tetragonal zirconium dioxide was studied in GW (G0W0@LDA), where its calculated bandgap energy equals 5.67 eV. When ZrO2 (P42/nmc) is measured, the band gap is 5.8 eV (tetragonal).
Within HSE06@PBE, cubic barium calcium tungstate ((001) in-plane biaxial strain of -0.8%) is found to have a calculated bandgap energy of 4.59 eV. As measured, unstrained Ba2CaWO6 (I4/m) has an optical gap of 3.6 eV (at room temperature, from the onset of optical absorption).
WMoS2Se2 (P-6m2) (-1.5% biaxial strain in the (0001) plane) was studied in HSE06@PBE, where its calculated bandgap energy equals 1.27 eV. Experimentally, WMoS2Se2 (alloy, P63/mmc) has an optical gap of 1.74 eV (nanostructure, UV-Vis absorbance).
Within optB86b-vdW, a free-standing 2D crystal of In4TeSeS2 is found to have a calculated bandgap energy of 1.33 eV.
Sn$_{2}$GeSiO$_{8}$ (Cmmm) (uniaxial [010] strain of -3%) was studied in PBE0@PBE, where its calculated bandgap energy equals 4.19 eV.
Within AM05, Sr$_{2}$ZrHfO$_{6}$ (P4/mmm) (in the unit cell of Ba$_{2}$ZrHfO$_{6}$) is found to have a calculated bandgap energy of 3.37 eV.
Within GW (G0W0@PBE), CaPbC2O6 (R-3) is found to have a calculated bandgap energy of 6.05 eV.
alpha-GeTe (R3m) (+0.8% biaxial strain in the (0001) plane) was studied in HSE06@PBE, where its calculated bandgap energy equals 0.74 eV. In the lab, unstrained GeTe (R3m) shows an optical gap of 0.8 eV (crystalline, approximate absorption edge, probably Burstein-shifted above the true gap).
Within DFT-LDA, SnGeTe$_{4}$ (Cmc2$_{1}$) ((010) in-plane biaxial strain of +0.75%) is found to have a calculated bandgap energy of 0.00 eV.
Zr2GeSiS2 (P-4m2) (+1.6% biaxial strain in the (001) plane) was studied in LAK, where its calculated bandgap energy equals 0.00 eV.
Within DFT (PBE), CoPdNi (P3m1) (-3% biaxial strain in the (11-20) plane, other dimensions held) is found to have a calculated bandgap energy of 0.00 eV.
SiGe (P3m1) (+1.5% shear, axes [1-100] and [0001]) was studied in DFT-LDA (remark: doubtful: the k-points may have missed a band edge, or a crossing of bands), where its calculated bandgap energy equals 0.23 eV. When Si0.5Ge0.5 (alloy, amorphous) is measured, the optical gap is 1.43 eV (film, hydrogenated a-Si,Ge:H, about 50 at.% Ge, magnetron sputtered, Tauc plot).
Within GW (G0W0@PBEsol), In$_{2}$Ga$_{2}$SSe$_{3}$ (P3m1) is found to have a calculated bandgap energy of 1.08 eV.
Within DFT (PBE), cubic STO ((110) in-plane biaxial strain of -1%) is found to have a calculated bandgap energy of 1.79 eV. In experiments on unstrained SrTiO3 (perovskite, Pm-3m), the band gap is 3.25 eV (ellipsometry).
Within r²SCAN+rVV10, Hf2ZrTiO8 (Cmmm) (+1.2% biaxial strain in the (010) plane) is found to have a calculated bandgap energy of 2.97 eV.
Sn$_{3}$GeO$_{8}$ (Cmmm) (uniaxial [001] strain of -2%) was studied in HSE06@PBE, where its calculated bandgap energy equals 2.49 eV.
zirconium silicate (ZrSiO$_{4}$) (I4$_{1}$/amd) (uniaxial [001] strain of +1.5%) was studied in WC, where its calculated bandgap energy equals 4.52 eV. In experiments on unstrained ZrSiO4 (I41/amd), the band gap is 7.1 eV (estimate from synchrotron-excited luminescence spectra).
Within DFT-LDA, 1T-titanium diselenide (ε$_{biax}$ = -3.6% in the (0001) plane, all other strains zero) is found to have a calculated bandgap energy of 0.00 eV. As measured, unstrained TiSe2 (P-3m1) has a band gap of 0.07 eV.
WMo$_{3}$S$_{3}$Se$_{5}$ (P3m1) ((0001) in-plane biaxial strain of +1.6%) was studied in rev-vdW-DF2, where its calculated bandgap energy equals 0.26 eV.
Within HSE06+D3(BJ), a sheet of PbSe is found to have a calculated bandgap energy of 2.56 eV.
Within rev-vdW-DF2, NbNBr (Pmn21) (+0.5% uniaxial strain along [100]) is found to have a calculated bandgap energy of 0.00 eV.
PbBi$_{6}$Te$_{10}$ (R-3m) ((0001) in-plane biaxial strain of -1.5%) was studied in optB88-vdW, where its calculated bandgap energy equals 0.26 eV.
Hf$_{3}$Ti$_{3}$CN$_{5}$ (P2/m) was studied in DFT (PBE), where its calculated bandgap energy equals 0.00 eV.
Within PBE+D3(BJ), GeSi2O6 (C2) is found to have a calculated bandgap energy of 4.42 eV.
InAl$_{2}$Sb$_{3}$ (P3m1) (uniaxial [0001] strain of -0.5%) was studied in HSE06@PBE, where its calculated bandgap energy equals 1.41 eV.
Pt$_{2}$Si$_{3}$C$_{3}$Sn$_{2}$ (P3m1) (in the unit cell of Ge$_{2}$Si$_{3}$C$_{3}$Sn$_{2}$) was studied in rVV10, where its calculated bandgap energy equals 0.00 eV.
AlSi$_{2}$TaO$_{8}$ (I-4m2) was studied in DFT-LDA, where its calculated bandgap energy equals 3.89 eV.
2H-tungsten ditelluride (P6$_{3}$/mmc) was studied in GW (G0W0@PBE), where its calculated bandgap energy equals 1.16 eV. In experiments on WTe2 (1T' monolayer, Pmn21), the band gap is 0.06 eV (monolayer, film, ARPES).
wurtzite indium arsenide (P6$_{3}$mc) was studied in hybrid DFT (HSE06), where its calculated bandgap energy equals 0.25 eV. Experiment gives InAs (wurtzite, P63mc) a band gap of 0.48 eV (nanostructure, 10 K, polarized photocurrent spectroscopy).
RbCuSe (F-43m) was studied in PBE+D3(BJ), where its calculated bandgap energy equals 0.00 eV.
Li$_{2}$Ga$_{2}$Se$_{3}$S (Cm) ((001) in-plane biaxial strain of +1%) was studied in vdW-DF2, where its calculated bandgap energy equals 0.00 eV.
Ba$_{2}$SI$_{2}$ (Ibam) (uniaxial [010] strain of -1.5%) was studied in HSE06@PBE, where its calculated bandgap energy equals 3.75 eV.